We ran PBEsol on TlSe-type thallium indium sulfide in I4/mcm (remark: doubtful) and found that its mean electronic relative permittivity is 8.409 and its long-wavelength refractive index (mean over directions) is 2.900. In the lab, TlInS2 (C2/c) shows an electronic permittivity of 6.55 (in the basal plane, 300 K, Wemple-DiDomenico fit to the visible and near-infrared index) and a refractive index of 2.56 (in the basal plane, 300 K, Wemple-DiDomenico fit to the index from reflection and transmission).
We ran PBE+U on F12 Mn3 Sb1 in Im-3m and found that its formation energy is -2.8 eV per atom.
We ran PBEsol on C3 Ti4 in R-3m (+3% biaxial strain parallel to (10-10), zero out-of-plane strain) (remark: doubtful) and found that its energy relative to the unstrained cell is 24.93 meV/atom.
When Ge1 Ru2 Si1 in P2_1 (uniaxially strained by -1.6% along [010]) is calculated with HSE06@PBE (remark: doubtful: the step to a band edge, which was taken from another method's bands, may not hold here), the calculated smallest direct gap is 0.285 eV. Measurements on unstrained RuSi0.5Ge0.5 (alloy, P213) find a band gap of 0.2 eV (electrical transport).
When LaVB2 in Pnma is calculated with PBE, the lattice constant a is 5.689 Å, the lattice constant b is 4.214 Å and the lattice constant c is 10.47 Å.
We ran r2SCAN+rVV10 on Pb1 Se2 Zn1 in P-6m2 and found that its calculated band gap is 0.5 eV.
When LuAuSn in P63mc is calculated with PBEsol, the calculated band gap is 0.0 eV.
We ran PBEsol on Bi2O2S (bismuth oxysulphide) in I4/mmm (remark: doubtful) and found that its hole mass (harmonic mean over directions) is 0.754 m_e.
When indium monoantimonide-I is calculated with r2SCAN+rVV10, the volume is 35 Å³ per atom. Experiment gives InSb (F-43m) a volume of 34.12 Å³/atom (diffraction).
When WN (tungsten mononitride) in P-62m is calculated with revPBE, the density of states within about 0.2 eV of the Fermi level is 0.809 states/eV per atom.
We ran PBEsol on Al1 Ga1 O3 in Cm and found that its formation energy is -2.5 eV per atom.
When antiperovskite Fe3RhN (biaxial ε_∥ = +1%, (001) plane) is calculated with LDA, the magnetic moment is 1.6 μB per atom. In the lab, unstrained Fe3RhN (Pm-3m) shows a saturation moment per atom of 1.66 μB (powder, saturation magnetisation).
When tetragonal molybdenum digermanide is calculated with PBE (remark: without LO-TO splitting), the highest zone-center phonon is 256 cm⁻¹.
We ran r2SCAN on O3 Pb1 Ru1 in Pm-3m and found that its density of states at the Fermi level is 0.262 states/eV per atom, its spin polarisation near the Fermi level is -54.93 %, its shear modulus (Hill average) is 84.35 GPa, its Young's modulus (Hill average) is 220.0 GPa, its elastic constant C11 is 340.8 GPa and its elastic constant C12 is 110.0 GPa.
We ran PBE on Ge2 Se1 Te1 in R3m (biaxial ε_∥ = -3%, (0001) plane) and found that its volume is 25 Å³ per atom.
When PtAs2 (platinum diarsenide) in Pa-3 is calculated with PBE, the shear modulus (Hill average) is 82.32 GPa, the Young's modulus (Hill average) is 205.4 GPa, the elastic constant C11 is 288.9 GPa, the elastic constant C12 is 58.80 GPa, the elastic constant C44 is 65.62 GPa and the Poisson's ratio (Hill average) is 0.247.
We ran PBE on Ba1 O6 Pb1 Zr2 in P4/mmm (biaxial ε_∥ = -1%, (001) plane) and found that its strain normal to the (001) plane is 0.595 %.
We ran r2SCANh on Mg3 O4 Zn1 in R-3m (uniaxially strained by -1% along [11-20]) and found that its calculated smallest direct gap is 4.782 eV.
When Hf1 O5 W1 in Pmn2_1 (biaxial ε_∥ = +2%, (010) plane) is calculated with RPBE, the calculated smallest direct gap is 0.888 eV.
When Hf1 O6 Pb2 Ti1 in Pmm2 is calculated with revPBE, the calculated smallest direct gap is 2.469 eV.
We ran PBEsol on GeSi3O8 in C2 (-1.5% uniaxial strain along [010]) and found that its hole mass (harmonic mean over directions) is 2.362 m_e, its energy relative to the unstrained cell is 0.726 meV/atom and its uniaxial stress, positive in tension is -0.666 GPa.
When Cd3HgZn2Se6 in P3m1 is calculated with PBE, the lattice constant a is 4.264 Å, the lattice constant c is 21.12 Å, the density is 5.705 g/cm³, the mean distance to the nearest neighbour is 2.585 Å, the shortest distance from Hg to its first shell of neighbours is 2.680 Å and the longest distance from Hg to its first shell of neighbours is 2.694 Å.
When In4 N2 P1 Sb1 in Cm (biaxial ε_∥ = +2%, (001) plane) is calculated with PET-OMat-S (machine-learned potential), the volume is 23 Å³ per atom.
We ran LDA on Ni1 Pd1 Sn2 in P2_1/m and found that its volume is 17 Å³ per atom.